{"formula": "monoclinic ordered Cs0.5K0.5LiO", "sg": "Cm", "xc": "HSE06", "calculated band gap [eV]": 3.32}
{"formula": "orthorhombic HgSe", "sg": "Pnma", "observed": "HgSe (F-43m): band gap 0.0 eV (zero-gap material)", "xc": "HSE06+D3(BJ)", "calculated band gap [eV]": 0.84}
{"formula": "tetragonal Cs2CaMgI2Br4", "sg": "I4/mmm", "xc": "HSE06", "calculated band gap [eV]": 4.56}
{"formula": "orthorhombic Cu3Ge", "case": "biaxial ε∥ = +0.75%, (001) plane", "xc": "r2SCAN+SOC", "calculated band gap [eV]": 0.00}
{"formula": "hexagonal Mg2PdAl", "sg": "P6_3/mmc", "xc": "r2SCAN+SOC", "calculated band gap [eV]": 0.00}
{"formula": "rhombohedral ordered Ga0.5Al0.5As0.75P0.25", "sg": "R3m", "xc": "LDA", "calculated band gap [eV]": 1.07}
{"formula": "rhombohedral LuAlCO", "sg": "R-3m", "xc": "LDA", "calculated band gap [eV]": 0.44}
{"formula": "monoclinic SrZnSb", "sg": "C2/m", "xc": "HSE06", "calculated band gap [eV]": 0.72}
{"formula": "trigonal IrSF", "sg": "P3m1", "case": "pressure: 4 GPa", "xc": "evGW0@r2SCAN", "calculated band gap [eV]": 2.37}
{"formula": "tetragonal Ga3N2As", "sg": "I-4m2", "xc": "HSE06", "calculated band gap [eV]": 0.00}
{"formula": "triclinic Cd2MgZn3S6", "sg": "P1", "xc": "HSEsol", "calculated band gap [eV]": 2.84}
{"formula": "rhombohedral MnSiO3", "sg": "R-3", "case": "biaxial ε∥ = +0.8%, (0001) plane", "xc": "HISS", "calculated band gap [eV]": 6.52}
{"formula": "monoclinic ScGe", "sg": "P2_1/m", "xc": "LDA", "calculated band gap [eV]": 0.00}
{"formula": "tetragonal ZrO2", "sg": "P4_2/nmc", "case": "ε = +3% along [100], all other strain components zero", "observed": "unstrained ZrO2 (tetragonal, P42/nmc): band gap 5.8 eV", "xc": "r2SCAN", "calculated band gap [eV]": 4.31}
{"formula": "cubic MgPtPdSn", "sg": "F-43m", "case": "with the lattice vectors of MgPtPdAl", "xc": "HSEsol", "calculated band gap [eV]": 0.00}
{"formula": "trigonal WRuAl", "sg": "P3_112", "xc": "HSE06", "calculated band gap [eV]": 0.00}
{"formula": "tetragonal ordered CuGa0.5Al0.5Se2", "sg": "I-4", "case": "with the lattice vectors of Cu2GaAlS4", "observed": "unstrained CuGa0.5Al0.5Se2 (alloy): band gap 2.21 eV (single crystal, 10 K, from A exciton series, wavelength-modulated reflectivity)", "xc": "ωB97X", "calculated band gap [eV]": 7.07}
{"formula": "trigonal AlNH2", "sg": "P3m1", "case": "with the lattice vectors of GaNH2", "xc": "r2SCAN+D3(BJ)", "calculated band gap [eV]": 4.93}
{"formula": "monoclinic NbMo", "sg": "C2/m", "xc": "HSE06", "calculated band gap [eV]": 0.00}
{"formula": "rhombohedral GdAlO3", "sg": "R-3c", "observed": "GdAlO3 (Pnma): optical gap 7.08 eV (host exciton energy)", "xc": "r2SCANh", "calculated band gap [eV]": 6.26}
{"formula": "rhombohedral PdAl4Si", "sg": "R-3m", "xc": "HSE06", "calculated band gap [eV]": 0.00}
{"formula": "CaC2-III", "sg": "C2/m", "xc": "PBEsol", "calculated band gap [eV]": 2.05}
{"formula": "tetragonal ordered MoGe0.4Si0.6", "sg": "P4/mmm", "xc": "PBEsol", "calculated band gap [eV]": 0.00}
{"formula": "MgAg2GeO4", "sg": "I-4", "xc": "PBEsol", "calculated band gap [eV]": 0.18}